Relaxed structures from a DFT study of Ta on Cd's site in CdS (F-43m)

They can include metastable forms and reference structures, such as a clean host or a free molecule. Learned potentials proposed many of the starting structures, and made any amorphous part.

A periodic cell (Cd26S27Ta, atomic moments summing to 1.9 μB), relaxed in r2SCAN with forces of up to 0.13 eV/Å left:
54
Lattice="-8.8163 0 8.8163 0 8.8163 8.8163 -8.8163 8.8163 0" pbc="T T T"
Cd -2.957 2.957 0.017
Cd -5.861 5.867 0.022
Cd -2.942 0.01 2.943
Cd -5.874 2.94 2.941
Cd -0.015 2.956 2.957
Cd -8.796 5.865 2.957
Cd -5.853 8.804 2.964
S -4.407 4.407 4.409
S -7.349 7.349 4.412
S -10.281 10.277 4.409
Cd -5.873 0.009 5.873
Cd -2.942 2.942 5.875
Cd -8.8 2.956 5.859
Cd -11.751 5.893 5.882
Cd -5.879 5.879 5.88
Cd -0.019 5.869 5.863
Cd -8.817 8.823 5.887
Cd -2.963 8.804 5.852
Cd -5.888 11.758 5.888
S -10.285 7.345 7.348
S -7.348 10.283 7.349
S -7.353 4.401 7.355
S -4.409 7.35 7.351
S -13.224 10.276 7.35
S -10.281 13.218 7.35
Ta -8.815 0.011 8.818
Cd -5.86 2.955 8.799
Cd -8.817 5.895 8.815
Cd -2.952 5.869 8.796
Cd -11.745 8.823 8.815
Cd -5.887 8.824 8.816
Cd -8.816 11.749 8.816
S -16.232 10.207 10.216
S -10.199 16.234 10.203
S -10.277 4.402 10.28
S -13.22 7.35 10.284
S -7.346 7.345 10.285
S -10.284 10.282 10.285
S -4.405 10.276 10.283
S -13.225 13.225 10.289
S -7.349 13.217 10.284
Cd -5.883 5.893 11.749
Cd -8.815 8.824 11.744
Cd -11.746 11.758 11.743
Cd -11.753 5.879 11.753
S -10.281 7.349 13.223
S -13.223 10.31 13.225
S -7.349 10.276 13.226
S -16.157 13.225 13.224
S -10.294 13.223 13.227
S -13.224 16.164 13.225
S -10.215 10.207 16.236
S -13.222 13.224 16.159
S -16.246 16.234 16.251

A periodic cell (Cd26S27Ta, net moment 3 μB), relaxed in HSE06:
54
Lattice="-8.8163 0 8.8163 0 8.8163 8.8163 -8.8163 8.8163 0" pbc="T T T"
Cd -2.957 2.957 0.017
Cd -5.861 5.867 0.022
Cd -2.942 0.01 2.943
Cd -5.874 2.94 2.941
Cd -0.015 2.956 2.957
Cd -8.796 5.865 2.957
Cd -5.853 8.804 2.964
S -4.407 4.407 4.409
S -7.349 7.349 4.412
S -10.281 10.277 4.409
Cd -5.873 0.009 5.873
Cd -2.942 2.942 5.875
Cd -8.8 2.956 5.859
Cd -11.751 5.893 5.882
Cd -5.879 5.879 5.88
Cd -0.019 5.869 5.863
Cd -8.817 8.823 5.887
Cd -2.963 8.804 5.852
Cd -5.888 11.758 5.888
S -10.285 7.345 7.348
S -7.348 10.283 7.349
S -7.353 4.401 7.355
S -4.409 7.35 7.351
S -13.224 10.276 7.35
S -10.281 13.218 7.35
Ta -8.815 0.011 8.818
Cd -5.86 2.955 8.799
Cd -8.817 5.895 8.815
Cd -2.952 5.869 8.796
Cd -11.745 8.823 8.815
Cd -5.887 8.824 8.816
Cd -8.816 11.749 8.816
S -16.232 10.207 10.216
S -10.199 16.234 10.203
S -10.277 4.402 10.28
S -13.22 7.35 10.284
S -7.346 7.345 10.285
S -10.284 10.282 10.285
S -4.405 10.276 10.283
S -13.225 13.225 10.289
S -7.349 13.217 10.284
Cd -5.883 5.893 11.749
Cd -8.815 8.824 11.744
Cd -11.746 11.758 11.743
Cd -11.753 5.879 11.753
S -10.281 7.349 13.223
S -13.223 10.31 13.225
S -7.349 10.276 13.226
S -16.157 13.225 13.224
S -10.294 13.223 13.227
S -13.224 16.164 13.225
S -10.215 10.207 16.236
S -13.222 13.224 16.159
S -16.246 16.234 16.251

A periodic cell (Cd26S27Ta, net moment 3 μB), relaxed in DD-RSH-CAM:
54
Lattice="-8.8163 0 8.8163 0 8.8163 8.8163 -8.8163 8.8163 0" pbc="T T T"
Cd -2.957 2.957 0.017
Cd -5.861 5.867 0.022
Cd -2.942 0.01 2.943
Cd -5.874 2.94 2.941
Cd -0.015 2.956 2.957
Cd -8.796 5.865 2.957
Cd -5.853 8.804 2.964
S -4.407 4.407 4.409
S -7.349 7.349 4.412
S -10.281 10.277 4.409
Cd -5.873 0.009 5.873
Cd -2.942 2.942 5.875
Cd -8.8 2.956 5.859
Cd -11.751 5.893 5.882
Cd -5.879 5.879 5.88
Cd -0.019 5.869 5.863
Cd -8.817 8.823 5.887
Cd -2.963 8.804 5.852
Cd -5.888 11.758 5.888
S -10.285 7.345 7.348
S -7.348 10.283 7.349
S -7.353 4.401 7.355
S -4.409 7.35 7.351
S -13.224 10.276 7.35
S -10.281 13.218 7.35
Ta -8.815 0.011 8.818
Cd -5.86 2.955 8.799
Cd -8.817 5.895 8.815
Cd -2.952 5.869 8.796
Cd -11.745 8.823 8.815
Cd -5.887 8.824 8.816
Cd -8.816 11.749 8.816
S -16.232 10.207 10.216
S -10.199 16.234 10.203
S -10.277 4.402 10.28
S -13.22 7.35 10.284
S -7.346 7.345 10.285
S -10.284 10.282 10.285
S -4.405 10.276 10.283
S -13.225 13.225 10.289
S -7.349 13.217 10.284
Cd -5.883 5.893 11.749
Cd -8.815 8.824 11.744
Cd -11.746 11.758 11.743
Cd -11.753 5.879 11.753
S -10.281 7.349 13.223
S -13.223 10.31 13.225
S -7.349 10.276 13.226
S -16.157 13.225 13.224
S -10.294 13.223 13.227
S -13.224 16.164 13.225
S -10.215 10.207 16.236
S -13.222 13.224 16.159
S -16.246 16.234 16.251
